1. InGa3AsSb3 [R3m], (11-20) surface, 10.8 Å film: hybrid DFT (HSE06) computed smallest valence-to-conduction band gap at the same k-point 1.058 eV
2. Hf₃S₄SeTe [No. 8], sheet, 2-layer slab: rVV10 computed smallest valence-to-conduction band gap at the same k-point 0.325 eV
3. ordered In₀.₄Al₀.₆Sb [No. 119], (100) slab, 6.7-Å-thick slab: hybrid DFT (HSE06) computed smallest valence-to-conduction band gap at the same k-point 0.983 eV
4. SnPtS₂Se₂ [No. 8], sheet, 4-layer slab: HISS computed smallest valence-to-conduction band gap at the same k-point 1.208 eV
5. GaTaO4 [Pna21], (010) surface, 13.9 Å film: DFT (r2SCAN) computed smallest valence-to-conduction band gap at the same k-point 3.836 eV
6. KIrSe₂ [No. 166], (112̄0) slab, 7.7-Å-thick slab: hybrid DFT (HSE06) computed smallest valence-to-conduction band gap at the same k-point 1.308 eV
7. SiGe [Pmma], (100) surface, 7.8 Å film, hydrogen-capped: hybrid DFT (HSE06) computed smallest valence-to-conduction band gap at the same k-point 1.687 eV
8. Ge₃O₄ [No. 55], (010) slab, 12.5-Å-thick slab: r2SCAN+rVV10 computed smallest valence-to-conduction band gap at the same k-point 2.006 eV
9. Zr2S3Se [Pmn21], sheet, 4 layers: DFT (r2SCAN) computed smallest valence-to-conduction band gap at the same k-point 1.034 eV
10. CsRbPdSe₂ [No. 44], (010) slab, 11.4-Å-thick slab: hybrid DFT (HSE06) computed smallest valence-to-conduction band gap at the same k-point 1.474 eV
11. Ba2Se3 [P-1], (010) surface, 9.8 Å film: hybrid DFT (HSE06) computed smallest valence-to-conduction band gap at the same k-point 2.850 eV
12. LiCdPSe₄ [No. 82], (100) slab, 6.2-Å-thick slab: DFT (r2SCAN) computed smallest valence-to-conduction band gap at the same k-point 2.494 eV
13. cubic cesium hafnium bromide, (111) slab, 12.4-Å-thick slab: hybrid DFT (HSE06) computed smallest valence-to-conduction band gap at the same k-point 4.618 eV
14. SnGeS₃ [No. 14], sheet, 2-layer slab: sX-LDA computed smallest valence-to-conduction band gap at the same k-point 2.005 eV [experimental value: bulk SnGeS3 (P21/c): band gap 2.23 eV]
15. GaAlN2 [Pca21], (100) surface, 13.6 Å film: DFT-PBEsol computed smallest valence-to-conduction band gap at the same k-point 2.329 eV
16. In₃P₂As [No. 5]: GW (G0W0@r2SCAN) computed smallest valence-to-conduction band gap at the same k-point 0.980 eV
17. KAuCl₂ [No. 194], (112̄0) slab, 5.0-Å-thick slab: WC computed smallest valence-to-conduction band gap at the same k-point 4.085 eV
18. ZnO [Pbca], (001) surface, 8.4 Å film: HSEsol computed smallest valence-to-conduction band gap at the same k-point 2.749 eV [experimental value: bulk ZnO (P63mc): band gap 3.2 eV (bulk)]
19. Ag2GeS2Se [Cmc21], (100) surface, 17.7 Å film: hybrid DFT (HSE06) computed smallest valence-to-conduction band gap at the same k-point 1.804 eV
20. antimony selenide (Sb₂Se₃) [No. 11]: DFT (LDA) computed smallest valence-to-conduction band gap at the same k-point 0.202 eV [experimental value: Sb2Se3 (Pnma): smallest direct gap 1.22 eV]
21. CaNbO₄ [No. 2], (110) slab, 7.5-Å-thick slab: TASK computed smallest valence-to-conduction band gap at the same k-point 3.796 eV
22. TaIrO₄ [No. 12], (100) slab, 5.9-Å-thick slab: hybrid DFT (HSE06) computed smallest valence-to-conduction band gap at the same k-point 2.770 eV
23. Cu₂TiTe₃ [No. 11], sheet, 2-layer slab: HSE06+D3(BJ) (remark: doubtful) computed smallest valence-to-conduction band gap at the same k-point 0.422 eV
24. tin dioxide (SnO₂) [No. 62], (001) slab, 11.3-Å-thick slab: hybrid DFT (HSE06) computed smallest valence-to-conduction band gap at the same k-point 3.300 eV [experimental value: bulk SnO2 (P42/mnm): band gap 3.5 eV (approximate)]
25. AcFBrI [No. 160], sheet, 1-layer-thick film: r2SCAN+D3(BJ) computed smallest valence-to-conduction band gap at the same k-point 4.175 eV
26. carbon nitride imide (HC₂N₃), (110) slab, 11.6-Å-thick slab: r2SCAN+D3(BJ)-ATM computed smallest valence-to-conduction band gap at the same k-point 3.708 eV
27. Pb2O3 [Pnma]: HISS computed smallest valence-to-conduction band gap at the same k-point 1.574 eV
28. HfSnS4 [C2/c], sheet, 1 layer: r2SCAN+rVV10 computed smallest valence-to-conduction band gap at the same k-point 1.619 eV
29. Na2LiRhH6 [Fm-3m]: HSEsol computed smallest valence-to-conduction band gap at the same k-point 4.617 eV
30. CsAgTeCl₆ [No. 149], (112̄0) slab, 3.5-Å-thick slab: hybrid DFT (HSE06) (remark: doubtful: a missing or small moment may come from starting with too little spin, or none) computed smallest valence-to-conduction band gap at the same k-point 0.571 eV
31. AgBi3O4Br2 [Amm2], (110) surface, 7.8 Å film: DFT (r2SCAN) computed smallest valence-to-conduction band gap at the same k-point 2.056 eV
32. ordered Cd₀.₈Zn₀.₂S [No. 44], (100) slab, 4.0-Å-thick slab: hybrid DFT (HSE06) computed smallest valence-to-conduction band gap at the same k-point 3.230 eV